First-principles data

According to PET-OMAD-S (machine-learned potential), trigonal As₂Li₃Y (P3̄m1) (remark: without LO-TO splitting) has a highest optical phonon frequency at Γ of 443 1/cm.

At the hybrid DFT (HSE06) level, cubic In₂Pt (Fm3̄m) (+3% shear deformation between [110] and [001]) (remark: without LO-TO splitting) shows a highest optical phonon frequency at Γ of 142 1/cm.

According to MACE-MPA-0 (machine-learned potential), orthorhombic GeNi₂Si₅Sr₂ (Amm2) (at p = 6 GPa) (remark: without LO-TO splitting) has a highest optical phonon frequency at Γ of 368 1/cm.

According to DFT (PBEsol), Lu2AsBi (R-3m) (+1.2% biaxial strain in the (0001) plane) (remark: without LO-TO splitting) has a highest optical phonon frequency at Γ of 165 1/cm.

According to HSE06+D3(BJ), GeBiTe3 (R-3) (+1.5% uniaxial strain along [1-100]) (remark: without LO-TO splitting) has a highest optical phonon frequency at Γ of 301 1/cm.

At the DFT (r2SCAN) level, orthorhombic Cd₂SSe₂TeZn₂ (Amm2) (remark: without LO-TO splitting) shows a highest optical phonon frequency at Γ of 253 1/cm.

At the DFT (r2SCAN) level, rhombohedral N₃WY (R3c) (at p = 10 GPa) (remark: without LO-TO splitting) shows a highest optical phonon frequency at Γ of 1033 1/cm.

At the DFT (PBEsol) level, tetragonal Ag₂BeSe₄Ti (I4̄2m) (remark: without LO-TO splitting) shows a highest optical phonon frequency at Γ of 427 1/cm.

Experiment gives unstrained CdTe (F-43m) a highest zone-centre phonon of 141 cm⁻¹ (Raman scattering). According to DFT (PBEsol), zinc-blende CdTe (F-43m) (-1% biaxial strain in the (110) plane) (remark: without LO-TO splitting) has a highest optical phonon frequency at Γ of 144 1/cm.

At the DFT (r2SCAN) level, rhombohedral Co₄Fe (R3̄m) (in the unit cell of IrCo₄) (remark: without LO-TO splitting) shows a highest optical phonon frequency at Γ of 276 1/cm.

According to rVV10, monoclinic O₂S₂Sb₄SeTe (Cm) (uniaxial strain ε = -1% along [010]) (remark: without LO-TO splitting) has a highest optical phonon frequency at Γ of 553 1/cm.

At the Stillinger-Weber (force field) level, rhombohedral S₃TeZn₄ (R3m) (remark: without LO-TO splitting) shows a highest optical phonon frequency at Γ of 449 1/cm.

At the DFT (PBEsol) level, trigonal AlGaIn₂P₄ (P3m1) (at p = 6 GPa) (remark: without LO-TO splitting) shows a highest optical phonon frequency at Γ of 468 1/cm.

In the lab, Cs2NaFeCl6 (Fm-3m) shows a highest zone-centre phonon of 299.7 cm⁻¹ (single crystal, 110 K, polarised Raman scattering). According to MACE-MPA-0 (machine-learned potential), cesium sodium iron chloride double perovskite (Fm3̄m) (remark: without LO-TO splitting) has a highest optical phonon frequency at Γ of 254 1/cm.

According to DFT (PBEsol), monoclinic Cd₂Hg₂Mg₂S₅Te (C2) (remark: without LO-TO splitting) has a highest optical phonon frequency at Γ of 335 1/cm.

According to DFT (PBEsol), cubic CsRbSeZn (F4̄3m) (in the unit cell of CsRbZnTe) (remark: without LO-TO splitting) has a highest optical phonon frequency at Γ of 69 1/cm.